First-principles data

Calculations on AlO6Pb2Ta (Fm-3m, cubic) with PBEsol yield a volume of 12.0 Å3/atom.
With MACE-MPA-0+D3(BJ) (machine-learned potential), we obtain for Na2O3U (C2/m, monoclinic) a bulk modulus B_0 of 74 GPa.
With HSE06, we obtain for F6GaTl (R-3, rhombohedral) a calculated direct band gap of 5.000 eV.
Calculations on chalcopyrite As2SiZn (-2.4% biaxial strain in the (110) plane) with HSE06 yield a calculated direct band gap of 1.500 eV, a ΔE vs. the undeformed cell of 13.58 meV/atom and a half-trace of the in-plane stress tensor (compression negative) of -4.117 GPa. When unstrained As2SiZn (I-42d) is measured, the smallest direct gap is 2.13 eV (300 K, A transition, electroreflectance).
Calculations on USiS (P4/nmm) with MACE-MPA-0 (machine-learned potential) yield a formation energy of -0.95 eV atom⁻¹.
With LDA, we obtain for Au4BiSbSn2 (Cccm, orthorhombic) (remark: doubtful: it includes the strain energy of another functional's geometry) a total energy with respect to the I4/mmm-ordered phase of -2.378 meV/atom.
Calculations on MnCu2 (Immm) with PET-OMat-S (machine-learned potential) (remark: doubtful: it relaxed to a cell whose proportions differ from the given one's by over 8%; without LO-TO splitting) yield a top zone-centre optical mode of 235 cm-1.
Calculations on CoMn3Pd2 (P4/mmm, tetragonal) with PET-OMat-S (machine-learned potential) yield a bulk modulus B_0 of 129 GPa.
Calculations on Na2BrI (P4/mmm) with vdW-DF3-opt2 yield a calculated direct band gap of 3.733 eV.
With LDA, we obtain for Si6V2W (C222, orthorhombic) (-1% uniaxial strain along [001]) a calculated band-gap energy of 0.00 eV.
Calculations on a 2D slab of MoS6W2 with r2SCAN yield a calculated band-gap energy of 1.74 eV.
Calculations on AlHfNiPd (P-6m2, hexagonal) with SevenNet-0 (machine-learned potential) yield a volume of 15.9 Å3/atom.
Calculations on C4H8I4Sn (P-421c) (at 1.5 GPa) with optPBE-vdW yield a volume of 17.6 Å3/atom. In the lab, C4H8I4Sn (P-421c) at ambient pressure shows a volume of 19.25 Å³/atom (298 K, diffraction).
Calculations on LiNi3 (Pmm2, orthorhombic) with PBEsol (remark: without LO-TO splitting) yield a top zone-centre optical mode of 495 cm-1.
With r2SCAN, we obtain for Nb3V (Cmcm) (-1% uniaxial strain along [001]) an a of 8.973 Å, a b of 9.321 Å, a c-axis length of 3.216 Å, a calculated density of 8.139 g/cm3, a mean nearest-neighbour distance of 2.735 Å and a distance from vanadium to the closest atom in its first coordination shell of 2.709 Å.
Calculations on AlGa2SbSe3 (Cm, monoclinic) with HSE06 yield a mean bond length between the Sb site and its 4 nearest neighbours of 2.627 Å.